First-principles data

Sr<sub>2</sub>SeF<sub>2</sub> (space group No. 139), constrained to the Ba<sub>2</sub>SeF<sub>2</sub> lattice | DFT (LDA) | computed band gap 2.0 eV
ordered Sn<sub>0.4</sub>Ge<sub>0.2</sub>Si<sub>0.4</sub> (space group No. 166) | PET-MAD-S 1.6 (machine-learned potential) | shear modulus (Hill average) 29.78 GPa | Young's modulus (Hill average) 76.41 GPa | elastic constant C11 98.27 GPa | elastic constant C12 38.07 GPa | elastic constant C13 33.88 GPa | elastic constant C33 121.3 GPa
silver zinc tin sulfide (space group No. 7) | r2SCAN+D3(BJ)-ATM | mean electron effective mass 0.16 electron masses
Ca<sub>3</sub>GeO (space group No. 74) | DFT-r2SCAN | formation energy -1.7 eV per atom
Pt<sub>8</sub>Mn (space group No. 139) | DFT-PBEsol | net magnetic moment 0.5 μB per atom
Sb<sub>3</sub>O<sub>4</sub>Br (space group No. 123) | DFT (LDA) | formation energy -1.4 eV per atom
γ-silicon nitride, shear strain of +1.8% between the [001] and [110] directions | HSE06+BSE | refractive index at 589 nm with excitons 2.331 [measured: unstrained Si3N4 (amorphous): refractive index = 2.05 (infrared)]
ZrHf<sub>2</sub>S<sub>2</sub>Te<sub>3</sub>Se (space group No. 8) | rMS-RPBEl (remark: doubtful: it includes the strain energy of another functional's geometry) | formation energy -1.1 eV per atom
CuSbTe (space group No. 15) | vdW-DF3-opt1 | computed band gap 0.0 eV
KAgC2 (space group P4/mmm) | AFQMC | cohesive energy 4.377 eV/atom
CdCo3O4 (space group P-4m2) | DFT-PBEsol (remark: not the ground state) | formation energy -0.7 eV per atom
InAl4N3As2 (space group R3m) | DFT-HSE06 | volume 16 Å³ per atom
BeCd2ZnTe4 (space group I-4) | DFT-r2SCAN | volume 30 Å³ per atom
chalcopyrite copper gallium diselenide (space group No. 122), [100] axis strained uniaxially by +1.6% | DFT-PBEsol | lowest optical phonon at the zone centre (negative if imaginary) 62.89 cm⁻¹
Cu3Au-type InPt<sub>3</sub>, uniaxial [111] strain of +2.25%, laterally clamped | DFT-HSE06 | computed band gap 0.0 eV [measured: unstrained InPt3 (Cu3Au type, Pm-3m): band gap = 0 eV (a metal, no gap)]
polonium dioxide (space group No. 225), +3% biaxial strain parallel to (001) | PET-MAD-S 1.6+D3(BJ) (machine-learned potential) | energy relative to the unstrained cell 27.11 meV/atom | mean in-plane stress, positive in tension 10.62 GPa
SnIrTe<sub>4</sub> (space group No. 12), uniaxial [001] strain of +4.5%, laterally clamped | DFT-r2SCAN | mean distance to the nearest neighbour 2.748 Å | shortest distance from Sn to its first shell of neighbours 3.004 Å | longest distance from Sn to its first shell of neighbours 3.032 Å
AuBa<sub>2</sub>Sb (space group No. 38) | PET-OMat-S (machine-learned potential) | shear modulus (Hill average) 11.91 GPa | Young's modulus (Hill average) 31.14 GPa | energy relative to the Fm-3m structure 53.64 meV/atom | Poisson's ratio (Hill average) 0.307 | longitudinal speed of sound in a polycrystal 2.570 km/s | transverse speed of sound in a polycrystal 1.356 km/s
Ga<sub>3</sub>InSb<sub>2</sub>As<sub>2</sub> (space group No. 38) | SevenNet-0 (machine-learned potential) | shear modulus (Hill average) 17.68 GPa | Young's modulus (Hill average) 46.85 GPa | Poisson's ratio (Hill average) 0.325 | Vickers hardness (empirical estimate) 2.670 GPa | longitudinal speed of sound in a polycrystal 3.598 km/s | transverse speed of sound in a polycrystal 1.833 km/s
MnCs<sub>2</sub>Cl<sub>5</sub>Br (space group No. 107) | DFT-PBEsol | shear modulus (Hill average) 6.39 GPa | Young's modulus (Hill average) 16.18 GPa | elastic constant C11 21.77 GPa | elastic constant C12 5.79 GPa | elastic constant C13 8.01 GPa | elastic constant C33 16.79 GPa
ordered LaP<sub>0.5</sub>Sb<sub>0.5</sub> (space group No. 123) | DFT-HSE06 | formation energy -1.6 eV per atom
NbTiPb<sub>2</sub>O<sub>6</sub> (space group No. 123), +2% biaxial strain parallel to (001) | SCAN+rVV10 | density of states within about 0.2 eV of the Fermi level 0.269 states/eV per atom | energy relative to the unstrained cell 11.21 meV/atom | mean in-plane stress, positive in tension 6.904 GPa
B2 InY | SevenNet-l3i5 (machine-learned potential) | volume 27 Å³ per atom [measured: volume = 27.65 Å³/atom (diffraction)]
ZrTi2InC (space group P4/mmm) | DFT-r2SCAN | resistivity times mean free path, ρλ (along c) 13.46 10⁻¹⁶ Ω m²
bromellite (beryllium oxide), shear strain of +6.75% between the [1-100] and [11-20] directions | PET-MAD-S 1.6 (machine-learned potential) | energy relative to the unstrained cell 15.87 meV/atom | shear stress 10.99 GPa
titanium nitride, -1.2% biaxial strain parallel to (111) | HISS | computed band gap 0.0 eV [measured: unstrained TiN (rock-salt (B1), Fm-3m): band gap = 0 eV (a metal, no gap)]
Sr<sub>4</sub>N<sub>2</sub>HI (space group No. 166), constrained to the Ba<sub>4</sub>N<sub>2</sub>HI lattice | DFT-HSE06 | computed smallest direct gap 2.571 eV
CdCaK<sub>2</sub>Sb<sub>2</sub> (space group No. 115), uniaxial [100] strain of +2.4%, laterally clamped | DFT-HSE06 (remark: without LO-TO splitting) | highest zone-center phonon frequency 205 cm⁻¹
Bi<sub>2</sub>In<sub>3</sub>Y<sub>3</sub>O<sub>14</sub> (space group No. 5) | DFT-PBEsol (remark: doubtful: the cell and its end members may not have kept one structure) | energy of mixing from Y3BiO7 and In3BiO7 in the Cmcm structure 11.67 meV/atom
AgLa<sub>2</sub>Ba (space group No. 99) | DFT-HSE06 | volume 38 Å³ per atom
Cs<sub>2</sub>SiH<sub>6</sub> (space group No. 225) | DFT-PBEsol | mean electron effective mass 0.42 electron masses
ordered Sn<sub>2.5</sub>Ge<sub>0.5</sub>C<sub>2</sub> (space group No. 82) | PET-MAD-S 1.6 (machine-learned potential) | formation energy 0.7 eV per atom